ordered MnSe0.5Te0.5 in P-6m2, No. 187 was studied in r2SCAN, where its largest spin moment on one atom equals 4.150 μB.

Within PBE+U+D3(BJ), beta-Cu2P2O7 in C2/m, No. 12 (biaxial ε_∥ = -1%, (100) plane) (remark: not the ground state) is found to have a largest spin moment on one atom of 0.762 μB.

Within PBE, NiIr8La3 in P6_3/mmc, No. 194 is found to have a largest spin moment on one atom of 0.000 μB.

Within PBE+U, V2Ag6O7 in P2/c, No. 13 is found to have a largest spin moment on one atom of 0.000 μB.

NiCuSr4O6 in Cmcm, No. 63 was studied in r2SCAN, where its largest spin moment on one atom equals 0.850 μB.

α-Fe2O3 in R-3c, No. 167 was studied in PBE (remark: doubtful: the run may have ended in a false, metastable or unconverged electronic or spin state), where its largest spin moment on one atom equals 3.574 μB. Experiment gives Fe2O3 (R-3c) an ordered moment of 5 μB (α, corundum, for Fe).

RbNiCl3 in P63/mmc (-2.25% biaxial strain in the (0001) plane) was studied in r2SCAN, where its largest spin moment on one atom equals 1.594 μB, its energy relative to the unstrained cell equals 4.133 meV/atom and its mean in-plane stress, positive in tension equals -1.266 GPa. In experiments on unstrained RbNiCl3 (P63/mmc), the ordered moment is 1.2 μB (for Ni, neutron diffraction).

Within PBE+U, MnAg2Ge2O6 in Fdd2, No. 43 is found to have a largest spin moment on one atom of 4.580 μB.

Mn5SbO12 in C2/m, No. 12 was studied in LDA+U, where its largest spin moment on one atom equals 3.428 μB.

Within PBE, Al2FeBi3O9 in P4/mmm, No. 123 (remark: doubtful) is found to have a largest spin moment on one atom of 2.164 μB.

Within LDA, GaGdO3 in R3c, No. 161 is found to have a largest spin moment on one atom of 6.893 μB.

Within PBE+U, MnW2O6 in P1, No. 1 is found to have a largest spin moment on one atom of 4.650 μB.